Simulation summary

* VNiB (space group P-62m): r²SCAN calculated density 7.06 g/cm³, cohesive energy (E_coh) 5.69 eV atom⁻¹, D(EF) 0.45 per eV per atom
* Rh2MnSc (space group Fm-3m, no. 225): GGA-PBE volume per atom 15.4 Å3/atom
* Rh2Be15Ga2 (space group P-6m2): GGA-PBE calculated density 4.52 g/cm³, ΔE vs. competing phases 72 meV atom⁻¹, cohesive energy (E_coh) 4.00 eV atom⁻¹, D(EF) 0.31 per eV per atom
* Bi2Pd4MgLi3 (space group R3m, no. 160): r²SCAN calculated density 8.58 g/cm³, ΔE vs. competing phases 93 meV atom⁻¹, cohesive energy (E_coh) 3.18 eV atom⁻¹, D(EF) 0.39 per eV per atom
* BeReB (space group Pnma, no. 62): GGA-PBE bulk modulus K 291 GPa
* Pt2Gd (space group Pnma, no. 62): r²SCAN (remark: the magnetic order is undecided) net spin moment 2.39 μB per atom; vs experiment: Pt2Gd (Fd-3m): saturation moment per atom 2.26 μB
* NaFePO4 (sodium iron phosphate) (space group Pnma, no. 62): r2SCAN+U enthalpy of formation -2.31 eV atom⁻¹
* GaCoY (space group Pnma, no. 62), NM calculation: r²SCAN calculated density 6.93 g/cm³, cohesive energy (E_coh) 4.27 eV atom⁻¹, D(EF) 0.813 per eV per atom
* PtBe2Cs2Se4 (space group C2/m, no. 12): r²SCAN theoretical smallest direct band-gap energy Eg,dir 2.09 eV
* ThV2O6 (space group I4/mmm): r2SCAN+rVV10 calculated density 6.38 g/cm³, ΔE vs. competing phases 217 meV atom⁻¹, cohesive energy (E_coh) 6.69 eV atom⁻¹
* In4BaSb4 (space group P-3m1, no. 164): GGA-PBE net spin moment 0.00 μB per atom
* TlFeBr4 (space group Pnna): r2SCAN+rVV10 calculated density 4.95 g/cm³, ΔE vs. competing phases -43 meV atom⁻¹, cohesive energy (E_coh) 3.01 eV atom⁻¹
* ULa2O6 (space group P-3m1, no. 164): r²SCAN volume per atom 14.4 Å3/atom
* PdS2Cl6 (space group C2/m, no. 12): r2SCAN+rVV10 volume per atom 25.8 Å3/atom
* MoMn2Cl7 (space group C2, no. 5): r2SCAN+rVV10 net spin moment 0.70 μB per atom
* Hf2BiNaO6 (space group Pmc2_1, no. 26): r²SCAN calculated density 8.75 g/cm³, ΔE vs. competing phases 8 meV atom⁻¹, cohesive energy (E_coh) 6.19 eV atom⁻¹
* RuNi2Li3O6 (space group C2, no. 5): PBE0 net spin moment 0.00 μB per atom
* Lu3IrAu2In3 (space group P-62m), no spin: r²SCAN volume per atom 21.4 Å3/atom
* beta-BaHfP2O8: r²SCAN enthalpy of formation -3.10 eV atom⁻¹
* InPd2Gd2 (space group P4/mbm, no. 127): r²SCAN theoretical energy band gap 0.00 eV
* Rb2BeMnF6 (space group Fm-3m): HSE theoretical energy band gap 6.72 eV
* Pt5FeMnZr (space group P4/mmm, no. 123): r²SCAN volume per atom 15.3 Å3/atom
* CdSeO3 (space group P21/c): r²SCAN volume per atom 15.8 Å3/atom; vs experiment: volume 15.42 Å³/atom (298 K, diffraction)
* LuScZrO5 (space group Cc): r²SCAN volume per atom 13.1 Å3/atom